Task: estimate the PBE0@PBE result for trigonal MgCdS$_{2}$ (P3m1) (uniaxial [11$\bar{2}$0] strain of -3%).
Answer: theoretical band gap 3.6 eV

Task: estimate the r²SCAN result for cubic zirconia (ZrO$_{2}$) (Fm$\bar{3}$m) (at the lattice parameters of CeO$_{2}$).
Answer: minimum optical phonon frequency ω$_{min}$ at the Γ point (imaginary modes negative) -147.8 1/cm

Task: estimate the PBEsol result for rock-salt AgCl (Fm-3m) (+2.4% biaxial strain in the (111) plane).
Answer: a 5.459 angstrom, density 5.868 g/cm³, average distance from each atom to its closest neighbor 2.730 angstrom, smallest first-neighbour distance of silver 2.730 angstrom, longest center-to-vertex distance in the Ag coordination polyhedron 2.730 angstrom and lattice strain Δd/d$_{0}$ of the (111) planes -4.153 %
When unstrained AgCl (Fm-3m) is measured, a = 5.55 Å. When unstrained AgCl (chlorargyrite, Fm-3m) is measured, the density is 5.571 g/cm³ (X-ray).

Q: What does PBE give for cubic CsBaI$_{3}$ (Pm$\bar{3}$m)?
A: The bulk modulus B$_{0}$ is 11 GPa.